- ε-InSe [P-6m2]: DFT (LDA) (remark: doubtful: it includes the strain energy of another functional's geometry) energy relative to the P63/mmc phase -0.82 meV/atom
- monoclinic HfZr2NbTe8 [P2/m, #10]: DFT (LDA) density of electronic states g(E) within roughly 0.4 eV on either side of the Fermi level 0.476 states/eV per atom
- trigonal BeCdHgS3 [P3m1, #156]: DFT (LDA) V/N 21 Å3/atom
- orthorhombic Au2Ag6As [Immm, #71], at the lattice parameters of Au2Ag6Sb: DFT (r2SCAN) average nearest-neighbour interatomic distance 2.916 Å, ⟨d_NN⟩ (As site, 12-fold coordination) 2.974 Å
- TiNiSi-type TiPtGe, -2.25% isotropic strain within the (001) plane: DFT (r2SCAN) unit-cell edge length a 6.264 Å, lattice constant b 3.794 Å, c lattice constant 7.670 Å, density ρ 11.50 g/cc, average nearest-neighbour interatomic distance 2.507 Å, distance from platinum to the closest atom in its first coordination shell 2.449 Å; vs measured: TiPtGe (Pnma): a = 6.381 Å (powder XRD, on the paper's own axes)
- trigonal InGa2Al3As6 [P3m1, #156], +1.6% axial strain in the [11-20] direction: AK13 hole effective mass (harmonic mean over directions) 0.370 mₑ
- Cd2GeO4 [I4/mmm]: DFT (r2SCAN) (remark: doubtful: two programs disagree under PBEsol) c lattice constant 11.69 Å
- monoclinic Ba2LaTaO6 [P21/c, #14], +2.4% equibiaxial strain in (010), other strain components zero: DFT (r2SCAN) calculated minimum direct band gap 4.063 eV
- alpha-strontium metasilicate, +1.2% axial strain in the [010] direction: B3PW91 calculated E_gap 6.7 eV
- triclinic C4H12F4O2Te2Sn2 [P-1, #2]: r²SCAN+D3(BJ) formation energy -0.7 eV per atom
- triclinic C2F6Hg2O6S2 [P-1, #2], under an applied pressure of 3 GPa: DFT (LDA) V/N 12 Å3/atom; vs measured: C2F6Hg2O6S2 (P-1) at ambient pressure: volume = 15.53 Å³/atom (diffraction)
- CsK2AsO4 [I-42m], +1% uniaxial strain along [110]: DFT (r2SCAN) electron effective mass 0.44 mₑ
- monoclinic Cd3Zn2Se3Te2 [Cm, #8]: Stillinger-Weber (force field) min. optical phonon freq. at Γ (imag. as negative) 54.78 cm-1
- WRu5Al4 [P4/mmm], at 5 GPa: DFT (r2SCAN) calculated E_gap 0.0 eV
- monoclinic In4AlN3As2 [Cm, #8], -1% axial strain in the [010] direction: DFT (r2SCAN) maximum distance from Al to its first-shell neighbors 2.029 Å, average lateral strain 0.359 %
- SnGe5SeTe5 [Cm], +1.5% uniaxial strain along [001]: DFT (r2SCAN) unit-cell edge length a 23.27 Å, lattice constant b 4.180 Å, c lattice constant 7.377 Å, density ρ 5.864 g/cc, average nearest-neighbour interatomic distance 2.780 Å, distance from tin to the closest atom in its first coordination shell 2.816 Å
- tetragonal platinum(II) sulfide [P42/m, #84]: hybrid DFT (HSE06) calculated E_gap 1.2 eV; vs measured: PtS (tetragonal, B17, P42/mmc): band gap = 0.64 eV (polycrystal, thermal gap, p-type)
- cubic Ag3Sn [Fm-3m, #225]: SevenNet-l3i5 (machine-learned potential) V/N 20 Å3/atom; vs measured: Ag3Sn (Pmmn): volume = 18.49 Å³/atom (diffraction)
- triclinic C3H7AsO2 [P-1, #2]: rVV10 V/N 10 Å3/atom
- rhombohedral bismuth, +2% isotropic strain within the (10-10) plane: DFT (PBEsol) density of electronic states g(E) within roughly 0.2 eV on either side of the Fermi level 0.112 states/eV per atom, E_strained − E_unstrained 4.653 meV/atom, mean in-plane normal stress in the tension-positive convention 1.109 GPa
- Ag2AlBiO4 [P2/m]: SevenNet-0 (machine-learned potential) formation energy -1.3 eV per atom
- triclinic Cd3HgSeS3 [P1, #1]: DFT (r2SCAN) hole effective mass (harmonic mean over directions) 0.247 mₑ, ΔE relative to the Amm2 configuration 2.169 meV/atom
- tetragonal CrPd6In [P4/mmm, #123], +0.5% axial strain in the [100] direction: DFT (PBEsol) V/N 15 Å3/atom
- orthorhombic CsPo [Pbam, #55]: optB88-vdW (remark: doubtful: it includes the strain energy of another functional's geometry) formation energy -1.0 eV per atom